MAX-phase GaV$_{2}$N by DFT (r2SCAN) -> magnetic moment per atom 0.00 μ_B/atom
PdC (#225) by DFT (r2SCAN) -> density 9.20 g/cm3, crystal binding energy relative to isolated atoms 4.40 eV/atom, DOS at the Fermi level 0.51 per eV per atom
Ag$_{2}$NaKTe$_{2}$ (#12) by r²SCAN+rVV10 -> average volume per atom 29.3 Å3/atom
Al$_{2}$CuO$_{4}$ (#141) by hybrid DFT (HSE06) -> largest atomic magnetic moment 0.79 Bohr magnetons, magnetization 0.00 T, E(lowest non-FM order) − E(FM) -2 meV per magnetic atom
Co$_{2}$Te$_{3}$ (#148) by DFT-PBEsol -> density 8.46 g/cm3, ΔE vs. competing phases 18 meV per atom, DOS at the Fermi level 0.79 per eV per atom
Ag$_{2}$FeMg (#139) by DFT (r2SCAN) -> magnetic moment per atom 0.71 μ_B/atom
TaHfC$_{2}$ (#166) by DFT (r2SCAN) -> magnetic moment per atom 0.00 μ_B/atom
KOsBeH7 (P1) by DFT (r2SCAN) -> enthalpy of formation -0.24 eV/atom
BaV4Sb12 (Im-3) by DFT (r2SCAN) -> average volume per atom 26.6 Å3/atom
SnCo$_{2}$Ge (#187) by DFT (r2SCAN) -> bulk modulus K 150 GPa
NiGe3 (Pnma) by DFT (r2SCAN) -> average volume per atom 17.0 Å3/atom
hexagonal ReB$_{2}$ by DFT-PBEsol -> modulus of elasticity in shear 285 GPa, Young modulus 675 GPa; vs observed: shear modulus 276 GPa (polycrystal, 300 K, resonant ultrasound spectroscopy), Young's modulus 712 GPa